At the r²SCAN level, ScSbO4 (I41/amd) (remark: doubtful: it includes the strain energy of another functional's geometry) shows a heat of formation of -2.33 eV atom⁻¹.
At the GGA-PBEsol level, MgTi2O4 (I4/mmm) (remark: doubtful: it includes the strain energy of another functional's geometry) shows a heat of formation of -2.30 eV atom⁻¹.
In experiments on HfSiO4 (I41/amd), the formation enthalpy is -2050 kJ/mol (powder, 298 K, drop solution calorimetry). According to GGA-PBEsol, hafnium silicate (P-4m2) has a heat of formation of -2.73 eV atom⁻¹.
In experiments on KTaO3 (perovskite, Pm-3m), the formation enthalpy is -1408 kJ/mol (powder, calorimetry). At the vdW-DF-cx level, potassium tantalate (Pnma) (remark: doubtful: it includes the strain energy of another functional's geometry) shows a heat of formation of -2.55 eV atom⁻¹.